Simulation summary

PET-OMat-S (machine-learned potential) gives monoclinic Sc3In2GaN6 (space group #12) a ΔEf of -0.9 eV per atom.
PET-OMat-S (machine-learned potential) predicts that monoclinic ScNi6C2TeS (space group #6) has a mean atomic volume of 14 Å³/atom.
Measurements on As (R-3m) find a work function of 3.75 eV (polycrystal, not well substantiated, photoelectric). DFT-PBEsol predicts that an isolated sheet of orthorhombic As (space group #64) (4 layers thick) has an electron work function of 4.3 eV.
DFT-PBEsol gives hexagonal MgScPtSi (10-10) (space group #186) (11.2 Å thick film) a ⟨dNN⟩ of 2.557 angstrom, a distance between the top and bottom atomic planes of the slab of 10.03 angstrom and a min. internuclear distance of 2.332 angstrom.
PET-OMat-S (machine-learned potential) predicts that tetragonal ordered Zn0.5Hg0.5S (space group #115) has a HgS–ZnS mixing energy (F-43m endmembers as reference) of 18.79 meV/atom.
PET-OMAD-S (machine-learned potential) predicts that the (100) surface of orthorhombic ZnGeN2 (space group Pna21) (8.3 Å film) has an E_surf of 1.7 J/m².
SevenNet-0 (machine-learned potential) predicts that a neutral Bi-on-Pd antisite in tetragonal Bi2Pd (space group #139) (27-atom supercell at -1.2% equibiaxial strain parallel to (001), Bi-rich growth conditions) (remark: doubtful: it includes the strain energy of another functional's geometry) has a defect formation enthalpy ΔHf of 1.7 eV.
SCAN gives rhombohedral ordered Sc0.5Al0.5N (11-20) (space group #166) (4.6 Å thick film) an ionization energy of 3.7 eV.
DFT-PBE predicts that trigonal CoNiCu (space group #156) has a lattice constant a of 2.504 angstrom and a c of 6.207 angstrom.
DFT-PBEsol gives monoclinic NbO2 (100) (space group #12) (12.2 Å thick film) an electron work function of 2.9 eV.
SevenNet-0 (machine-learned potential) predicts that a neutral Si-on-Ni antisite in orthorhombic CoNiSi4 (space group #59) (24-atom cell, μi = μi(pure element)) has a defect formation enthalpy ΔHf of 2.3 eV.
BLYP predicts that epsilon-Au3In (100) (9.4 Å thick film) has an electron work function of 4.5 eV.
DFT-r2SCAN gives the (11-20) surface of Zr2CN (space group R-3m) (8.2 Å film) an electron work function of 2.9 eV.
PET-MAD-S 1.6 (machine-learned potential) predicts that trigonal Hf2Zr3TaN6 (space group #156) has a ΔEf of -1.8 eV per atom.
Experiment gives Cs2PbSnI6 (alloy, Pnma) a band gap of 1.35 eV (film, optical absorption onset). PBE0@PBE gives orthorhombic Cs2PbSnI6 (space group #26) a calculated Eg of 3.4 eV.
WC predicts that a neutral vacancy on the Ga sublattice in trigonal GaAs (space group #156) (in the gallium-rich limit, using a cell of 36 atoms) (remark: doubtful: it includes the strain energy of another functional's geometry) has a defect formation enthalpy ΔHf of 2.8 eV.
PET-MAD-S 1.6 (machine-learned potential) gives tetragonal ordered Al0.5Ga0.5P (space group #115) a mean atomic volume of 20 Å³/atom.
r²SCAN+rVV10 gives monoclinic ordered Hf0.75Zr0.25Se2 (space group #12) a calculated min. direct gap of 0.915 eV.
As measured, Mg0.5Zn0.5O (alloy, P63mc) has a band gap of 4.5 eV (film). DFT-PBEsol gives rhombohedral ordered Mg0.5Zn0.5O (11-20) (space group #166) (6.0 Å thick film) a calculated min. direct gap of 1.116 eV.
rev-vdW-DF2 gives WMoVS6 (space group Cm) a ΔEf of -1.0 eV per atom.
DFT-PBE gives monoclinic CuSn4AuBi4 (100) (space group #5) (9.9 Å thick film) an electron work function of 3.8 eV.
DFT-PBE predicts that tetragonal FeGa3 (001) (space group #136) (16.5 Å thick film) (remark: doubtful) has a ⟨dNN⟩ of 2.399 angstrom, a distance between the top and bottom atomic planes of the slab of 16.24 angstrom and a min. internuclear distance of 2.340 angstrom.
DFT-PBEsol gives a neutral vacancy on the Ga sublattice in trigonal ScInGa2O6 (space group #164) (30 atoms per supercell) a net spin magnetisation per cell of 2.995 μB and a largest single-site spin moment (m_max) of 0.427 μB.
DFT-PBEsol predicts that orthorhombic SrPbHfTiO6 (space group #47) has an electron effective mass m* of 0.71 mₑ.